Simulation summary

Q: What does revTPSS give for SiHfO4 (Cmmm)?
A: The atomic volume is 10.2 Å^3/atom.
In the lab, SiHfO4 (I41/amd) shows a volume of 10.73 Å³/atom (diffraction).

Task: estimate the DFT-PBE result for ordered Ga0.5Al0.5N (R3m) (at 0.5 GPa).
Answer: atomic volume 11.2 Å^3/atom

Q: What does PET-OMAD-S+D3(BJ) (machine-learned potential) give for PbSiP2 (R3m) (at 2 GPa)?
A: The atomic volume is 22.9 Å^3/atom.

Task: estimate the SevenNet-0 (machine-learned potential) result for NbTiO4 (P-4m2).
Answer: atomic volume 10.4 Å^3/atom

Q: What does DFT-PBEsol give for hafnium germanate (I4_1/a)?
A: The atomic volume is 10.2 Å^3/atom.
When it is measured, the volume is 10.34 Å³/atom (diffraction).

Q: What does PET-OMat-S (machine-learned potential) give for AlGa2In2P5 (R3m)?
A: The atomic volume is 23.0 Å^3/atom.

Task: estimate the CHGNet 0.3.0 (machine-learned potential) result for CdKI3 (Pm-3m) (at 8 GPa).
Answer: atomic volume 33.5 Å^3/atom

Task: estimate the DFT-PBEsol result for TiSF2 (P4/mmm).
Answer: atomic volume 17.3 Å^3/atom